Simulation summary

With HSE06, we obtain for CaB5C2N2H3 (space group Cm) a net magnetization of 0.00 μB per atom. Calculations on Hf1 O4 Sn2 (space group P4_2/mbc) with r2SCAN yield a modulus of rigidity of 21 GPa and a Young's modulus (Y) of 56 GPa. Calculations on Ba1 Cl6 Mg2 (space group P-31m) with r2SCAN yield a modulus of rigidity of 13 GPa and a Young's modulus (Y) of 35 GPa. With HSE06+D3, we obtain for Cu3 O4 V1 (space group I-42m) a calculated minimum vertical gap between the valence and conduction bands of 2.01 eV, a mass density of 5.55 g cm⁻³ and a signed distance to the hull of all other phases (positive above) of 86 meV/atom. As measured, it has an optical gap of 1.17 eV (roughly, at an unstated temperature, by diffuse reflectance, on a powder). With HSE06 with spin-orbit coupling where it matters, over all directions, we obtain for Ga2 O8 Sb1 Ta1 (space group P2/c) (carriers: electrons) a me* of 0.45 m0. With HSE06, we obtain for SrIrO3 (space group P6322) a calculated bandgap of 0.00 eV. Experimentally, SrIrO3 (Pnma) has a band gap of 0 eV (a metal, no gap). Calculations on Ga10 S8 Se12 Zn5 (space group I-42m) with r²SCAN+rVV10 yield a mean atomic volume of 22.3 A^3/atom. Calculations on S4 Sc2 Zr1 (space group I4/mmm) with r2SCAN yield a heat of formation of -2.05 eV atom⁻¹. With r²SCAN+U, we obtain for Ge1 O3 Pt1 (space group Pnma) (spin-paired calculation) a mean atomic volume of 11.7 A^3/atom. With r²SCAN+rVV10, we obtain for CaIn2TeSe6 (space group C2/m) a modulus of rigidity of 22 GPa and a Young's modulus (Y) of 55 GPa. Calculations on Al2 Ga1 Sb3 (space group Cc) with G₀W₀@r²SCAN (with r²SCAN's spin-orbit coupling added) yield a calculated Eg^dir (G0W0+SOC) of 1.55 eV and a calculated Eg,dir − Eg (G0W0+SOC) of 0.00 eV. With r2SCAN, we obtain for Co3 Ge4 Ni1 Y2 (space group P-4m2) a net magnetization of 0.00 μB per atom.